* MgMoN2 [P63/mmc]: r2SCANh calculated band gap 1.3 eV
* MnPPd₅ [P4/mmm]: r²SCAN (remark: doubtful: it includes the strain energy of another functional's geometry) formation energy -0.5 eV per atom
* Co₂TiZr [Fm3̄m], under biaxial strain of -1.6% in the (111) plane: r²SCAN lattice constant a 6.176 Å, density 7.248 g/cm³, mean distance to the nearest neighbour 2.652 Å, shortest distance from Zr to its first shell of neighbours 2.663 Å, longest distance from Zr to its first shell of neighbours 2.710 Å, strain normal to the (111) plane 1.500 %
* As₃KMg₄ [P4/mmm]: PET-OMat-S (machine-learned potential) formation energy -0.6 eV per atom
* Mo₄NbTi₃ [P4/mmm]: mBEEF volume 16 Å³ per atom
* Br₆GaY [Fm3̄m]: GGA-PBEsol (remark: without LO-TO splitting) highest zone-center phonon 215 cm⁻¹
* AgMo₃ [Pm3̄n]: SCAN+rVV10 density of states within about 0.2 eV of the Fermi level 0.733 states/eV per atom
* Hf₂Si₄Ta₃ [P2₁/c]: PET-OMat-S (machine-learned potential) shear modulus (Hill average) 106.1 GPa, Young's modulus (Hill average) 265.7 GPa, Poisson's ratio (Hill average) 0.252, longitudinal speed of sound in a polycrystal 5.318 km/s, transverse speed of sound in a polycrystal 3.061 km/s, elastic Debye temperature 397.6 K
* HgMg₃SSe₃ [Pm]: GGA-PBEsol extinction coefficient at 193 nm 1.658
* As₆Hg₄NPSn₄ [P1]: r²SCAN calculated band gap 0.0 eV
* C₂H₆O₆ [P2₁/c]: HSE06+BSE binding energy of the lowest direct exciton 3.146 eV
* Al₆Co₈InZn [Fmmm]: optPBE-vdW (remark: doubtful: it includes the strain energy of another functional's geometry) formation energy -0.4 eV per atom
* MgCd2Zn3Te6 [Pmm2]: DFT-LDA calculated smallest direct gap 0.819 eV
* O₆Pb₂SnTi [Fm3̄m]: DFT-LDA (remark: doubtful: it includes the strain energy of another functional's geometry) formation energy -2.1 eV per atom
* BiLa₄Mg₄O₂P₃ [Amm2]: HSE volume 21 Å³ per atom
* Li₂S₄SnZn [P4̄2c]: MACE-MPA-0 (machine-learned potential) shear modulus (Hill average) 19.98 GPa, Young's modulus (Hill average) 51.28 GPa, elastic constant C11 55.44 GPa, elastic constant C12 28.06 GPa, elastic constant C13 33.81 GPa, elastic constant C33 53.39 GPa
* Au₂ScSn₂Y [P3m1]: PET-MAD-S 1.6 (machine-learned potential) bulk modulus 82 GPa
* Ga₂IrO₆ [Pnnm]: MACE-MPA-0 (machine-learned potential) formation energy -1.4 eV per atom
* Cu₂F₆Mg [P3̄1m]: DFT-LDA calculated band gap 0.0 eV
* AlO₄W [Immm], under 20 GPa: PET-MAD-S 1.6 (machine-learned potential) volume 9 Å³ per atom; vs measured: AlO4W (C2/m) at ambient pressure: volume 9.78 Å³/atom (diffraction)
* Ba₂Bi₃Pd₃ [Immm]: PET-OMat-S (machine-learned potential) lowest optical phonon at the zone centre (negative if imaginary) -35.87 cm⁻¹
* GeMn₂SiY [I4mm]: rMS-RPBEl magnetic moment 0.8 μB per atom
* Ac2CrAlO6 [P4/mmm]: HSE (remark: not the ground state) magnetic moment 0.3 μB per atom
* CInSc₂Y [P4/mmm]: r²SCAN formation energy -0.8 eV per atom